When CdGa2O4 (Fd-3m) is measured, the formation enthalpy is -1356 kJ/mol (298 K, Kubaschewski's thermochemical tables). CdGa₂O₄ (space group Imma, #74) was studied in DFT (r2SCAN), where its enthalpy of formation equals -1.75 eV/atom.
CsRb₃SeTe (space group I2₁2₁2₁, #24) was studied in hybrid DFT (HSE06), where its enthalpy of formation equals -1.13 eV/atom.
Within rMS-RPBEl, Cd₂InKS₂Se₂ (space group Fmm2, #42) (remark: doubtful: it relaxed to a cell whose proportions differ from the given one's by over 8%) is found to have an enthalpy of formation of -0.66 eV/atom.
Within hybrid DFT (HSE06), CuLaS₂ (space group R3̄m, #166) (remark: doubtful: it includes the strain energy of another functional's geometry) is found to have an enthalpy of formation of -1.58 eV/atom.
Within PBEsol+D3(BJ), GaInS₂ (space group Pmn2₁, #31) (remark: doubtful: it includes the strain energy of another functional's geometry) is found to have an enthalpy of formation of -0.68 eV/atom.
Within DFT (r2SCAN), Ni₃Sr (space group R3̄m, #166) is found to have an enthalpy of formation of 0.00 eV/atom.
Within MACE-MPA-0 (machine-learned potential), C₂Nb₃P₂Ti (space group P3m1, #156) is found to have an enthalpy of formation of -0.87 eV/atom.
Within hybrid DFT (HSE06), BaHfSe₃ (space group R3̄c, #167) is found to have an enthalpy of formation of -1.81 eV/atom.
RbYS2 (space group R3m) was studied in DFT (PBEsol), where its enthalpy of formation equals -1.89 eV/atom.
Within DFT (PBEsol), Hf3TiC2N2 (space group P4/mmm) is found to have an enthalpy of formation of -1.46 eV/atom.
Within PET-OMat-S (machine-learned potential), NbW₂ (space group C2/m, #12) is found to have an enthalpy of formation of -0.04 eV/atom.
Within r²SCAN+D3(BJ), S₂Se₄V₃ (space group P3̄m1, #164) is found to have an enthalpy of formation of -0.92 eV/atom.
Sr2SSe (space group R3m) was studied in rSCAN (remark: doubtful: it includes the strain energy of another functional's geometry), where its enthalpy of formation equals -2.31 eV/atom.
YSc2AlN4 (space group Pm) was studied in AM05 (remark: doubtful: it includes the strain energy of another functional's geometry), where its enthalpy of formation equals -1.72 eV/atom.
Ge₂Si₂TiZr (space group F222, #22) was studied in DFT (r2SCAN), where its enthalpy of formation equals -0.45 eV/atom.
Pb₃SSnTe₃ (space group Pmm2, #25) was studied in optB88-vdW (remark: doubtful: it includes the strain energy of another functional's geometry), where its enthalpy of formation equals -0.43 eV/atom.